At the r2SCAN level, a (11-20)-oriented C2MoTi surface in R-3m, #166 (7.6 Å thick) shows a surface formation energy of 3.2 J/m^2.
At the PBEsol level, the (110) face of behierite (BO4Ta) (6.6 Å thick) shows a surface formation energy of 1.7 J/m^2.
At the PW91 level, an isolated sheet of 3R-molybdenum(IV) selenide (1 layer thick) shows an electron affinity χ of 3.8 eV.
According to PBEsol, a (10-10)-oriented NiAs-type PbPt surface (11.2 Å thick) has a surface formation energy of 0.8 J/m^2.
According to optB88-vdW, an Al atom occupying a Sn lattice site in IrSn2 in Fm-3m, #225 (1 out of 16) has a near-Fermi-level density of states (DOS, window half-width ≈ 0.4 eV) of 0.452 states/eV per atom.
According to PBE, a (11-20)-oriented Al2As2GaP surface in P3m1, #156 (7.9 Å thick) has an electron affinity χ of 4.0 eV.
At the r2SCAN level, Cd4SSeTe2 in Cm, #8 shows a calculated energy band gap of 0.5 eV.
According to SevenNet-l3i5 (machine-learned potential), AgBiOTe in P4/nmm, #129 has a K0 of 67 GPa.
At the MACE-MPA-0 (machine-learned potential) level, a neutral O interstitial in Hf8N5 in P-4m2 (26-atom cell, Hf-rich) shows an energy of formation of -5.0 eV.
At the PET-MAD-S 1.6 (machine-learned potential) level, a neutral vacant Hf site (site 3 of 3) in C6Hf5Nb in P-3m1, #164 (supercell size: 48 atoms, reference: pure elements) shows an energy of formation of 8.2 eV.
According to PBE0@PBE, a (100)-oriented CaO2Pb surface in Pmma, #51 (4.9 Å thick) has a VBM depth below vacuum of 4.8 eV.
According to PBEsol, Hf2N4TiZr in P2/m, #10 has a near-Fermi-level density of states (DOS, window half-width ≈ 0.4 eV) of 0.385 states/eV per atom.
According to r2SCAN, a Sn atom occupying an I lattice site in lithium iodate in P3, #143 (1 out of 6) has a substitutional energy of -0.2 eV.
According to PBE, a slab model of the (110) surface of vanadium metal (t ≈ 11 Å, outermost V atoms replaced with Mn) has a vacuum work function of 4.4 eV.
According to PBE, a (0001)-oriented Pb2W surface in P6_222, #180 (7.6 Å thick) has a surface formation energy of 0.6 J/m^2.
At the HSE06@PBE level, a (110)-oriented zirconium(IV) silicate surface in I4_1/amd, #141 (9.3 Å thick) shows a calculated min. direct gap of 6.481 eV.
According to PBE, a neutral vacant Li site in dilithium oxide in R-3m, #166 (in-plane strain: +1.6% biaxial, plane: (111), cell size: 24 atoms, μ_O at the O-rich limit) (remark: doubtful: it includes the strain energy of another functional's geometry) has an energy of formation of 0.8 eV.
At the HSE03 level, a (11-20)-oriented ordered Cd0.5Zn0.5S surface in R3m, #160 (8.0 Å thick) shows a calculated energy band gap of 2.8 eV.
Measurements on bulk AlAs (F-43m) find a band gap of 2.16 eV (298 K). According to PBEsol, a (110)-oriented cubic aluminium arsenide surface (6.0 Å thick) has a calculated energy band gap of 0.3 eV.
At the WC level, BaAlSiH in P3m1 (under +0.5% of biaxial strain in the (0001) plane (on the ordered crystal's own axes)) shows a calculated max. energy gap near EF of 0.658 eV and a calculated energy gap between occupied and unoccupied states of 0.658 eV.
As measured, NaBiS2 (alloy, Fm-3m) has a band gap of 1.4 eV (nanostructure, optical absorption). According to HSE03, sodium bismuth disulfide in Fdd2, #43 has a calculated min. direct gap of 1.668 eV.
According to PBEsol, As3Ga2In2P in Fmm2, #42 has a volume per atom of 25 A^3/atom.
According to PBE, a (010)-oriented ordered Ge0.5Si0.5O2 surface in P2_1/c, #14 (4.4 Å thick) has a calculated min. direct gap of 3.095 eV.
According to r2SCAN, CuPt-ordered InAs0.5Sb0.5 in R3m, #160 has an a-axis length of 4.481 Å, a lattice parameter c of 21.98 Å, a density ρ of 5.558 g/cm3, a mean nearest-neighbour (NN) spacing of 2.697 Å and a separation of the closest pair of atoms of 2.646 Å.